trigonal ordered SrCd0.5Zn0.5OSe [P3m1], same cell size and shape as Sr2CdZnO2S2 by LAK -> mean electron mass 0.27 m_e
monoclinic In2SSe2 [Cc] by PBEsol -> lowest optical phonon at the zone centre (negative if imaginary) 35.01 cm⁻¹
triclinic C7H8N2O2 [P-1] by HSE06+D3(BJ) -> volume 9.6 Å³/atom; vs experiment: volume = 10.10 Å³/atom (223 K, diffraction)
cubic Ag-In-Bi compound Ag12In3Bi [Im-3m] by PET-OMAD-S (machine-learned potential) -> volume 18.2 Å³/atom
NbWTe5 [P21/m] by r2SCAN+rVV10 -> density 7.864 g/cm³, mean distance to the nearest neighbour 2.775 Å, lattice constant a 10.29 Å, lattice constant b 3.660 Å, lattice constant c 10.96 Å, β of the conventional cell 110.7 °
CuAl2-type AgIn2, under uniaxial strain of +0.75% in the [001] direction by PBEsol (remark: doubtful: the k-mesh, or the interpolation on it, may be too coarse) -> energy relative to the unstrained cell 0.004 meV/atom, uniaxial stress, positive in tension 0.496 GPa
monoclinic NiAl2S4 (nickel aluminum sulfide) [C2/m] by r2SCAN (remark: not the ground state; doubtful: it includes the strain energy of another functional's geometry) -> energy of formation -0.89 eV/atom
monoclinic Mg4MnCd3S4Te4 [Cm], +4.5% [010] uniaxial strain, lateral dimensions fixed by HSE06 -> net moment 0.31 μB/atom
perovskite FeTiO3 [Pnma] by M06-2X (remark: not the ground state) -> theoretical band gap 5.64 eV
alpha-IrSn4 by r2SCAN -> lattice constant a 6.852 Å, lattice constant c 8.612 Å, density 9.490 g/cm³, mean distance to the nearest neighbour 2.764 Å; vs experiment: a = 6.802, c = 8.577 Å (single crystal, 300 K, X-ray diffraction)
orthorhombic MoO3 (molybdenum oxide) [Cmcm], under uniaxial strain of -2% in the [100] direction by evGW@r2SCAN -> theoretical smallest direct gap 1.955 eV; vs experiment: MoO3 (orthorhombic alpha-MoO3, Pnma): smallest direct gap = 3.2 eV (nanostructure, diffuse reflectance spectroscopy)
rhombohedral Ag3Mn3VS8 (silver manganese vanadium sulfide) [R-3m] by PET-OMat-S (machine-learned potential) -> lowest optical phonon at the zone centre (negative if imaginary) 32.67 cm⁻¹
trigonal Sr-Sc-Ni-Ga compound SrScNi2Ga2 [P-3m1] by HSE06 -> volume 19.4 Å³/atom
Hg2Al3GaTe8 [C2] by r2SCAN -> hole mass (harmonic mean over directions) 0.295 m_e
Mo3Pt2Cu3 [R32] by HSE06 -> energy of formation 0.16 eV/atom
tetragonal Co-Au compound CoAu3 [I4/mmm] by PBEsol (remark: not the ground state; without LO-TO splitting) -> top optical phonon 176 cm-1